DFT results

CsCr2P2 (space group I4/mmm) by GGA-PBEsol -> electronic DOS in a window of about ±0.2 eV centered on the Fermi energy 0.585 states/eV per atom, spin polarization near the Fermi level 25.56 %, G_Hill 25.11 GPa, Young's modulus (Voigt–Reuss–Hill average) 62.30 GPa, single-crystal elastic constant C11 77.87 GPa, single-crystal elastic constant C12 28.02 GPa
IrPt2NiSi4 (space group Pm), +1% biaxial strain in the (010) plane, other dimensions held by GGA-PBE -> electronic DOS in a window of about ±0.2 eV centered on the Fermi energy 0.253 states/eV per atom
PtNi3Si4 (space group Pm) by DFT-LDA -> electronic DOS in a window of about ±0.2 eV centered on the Fermi energy 0.269 states/eV per atom
Ti2SiGe (space group Pmma), +2% biaxial strain in the (010) plane by r2SCAN meta-GGA -> electronic DOS in a window of about ±0.2 eV centered on the Fermi energy 0.419 states/eV per atom, average in-plane normal stress (+ tensile, − compressive) 3.217 GPa
PbP (space group P4/mmm) by GGA-PBE -> electronic DOS in a window of about ±0.2 eV centered on the Fermi energy 0.558 states/eV per atom
FeAl (space group Pm-3m), (110) biaxial strain, ε = -1% by GGA-PBEsol -> electronic DOS in a window of about ±0.2 eV centered on the Fermi energy 1.043 states/eV per atom, mean Fermi velocity ⟨vF⟩ 3.256 10⁵ m/s, spin polarization near the Fermi level -72.66 %, maximum spin magnetic moment on a single atom 0.730 μ_B, E(ε) − E(0) 3.145 meV per atom [experiment: unstrained FeAl (Pm-3m): ordered moment 0 μB (for Fe)]
Ti (space group P6/mmm) by PBE+rVV10L -> electronic DOS in a window of about ±0.2 eV centered on the Fermi energy 0.978 states/eV per atom, energy relative to bcc -115.5 meV per atom
ordered Ta0.5Nb0.5N (space group Imm2) by WC (remark: doubtful) -> electronic DOS in a window of about ±0.2 eV centered on the Fermi energy 0.067 states/eV per atom
ScBN2 (space group P-6m2) by rev-vdW-DF2 -> electronic DOS in a window of about ±0.2 eV centered on the Fermi energy 0.510 states/eV per atom, mean Fermi velocity ⟨vF⟩ 1.731 10⁵ m/s
CoAgAl2 (space group P4/mmm) by WC -> electronic DOS in a window of about ±0.2 eV centered on the Fermi energy 0.333 states/eV per atom, spin polarization near the Fermi level 7.32 %, maximum spin magnetic moment on a single atom 0.526 μ_B
IrSi2 (space group Fm-3m), uniaxially strained by +1.2% along [001] by AM05 -> electronic DOS in a window of about ±0.2 eV centered on the Fermi energy 0.342 states/eV per atom, mean Fermi velocity ⟨vF⟩ 8.125 10⁵ m/s
Ni2GeSi (space group P21), +1% biaxial strain in the (001) plane by GGA-PBEsol -> electronic DOS in a window of about ±0.2 eV centered on the Fermi energy 0.359 states/eV per atom, E(ε) − E(0) 1.122 meV per atom, average in-plane normal stress (+ tensile, − compressive) 1.561 GPa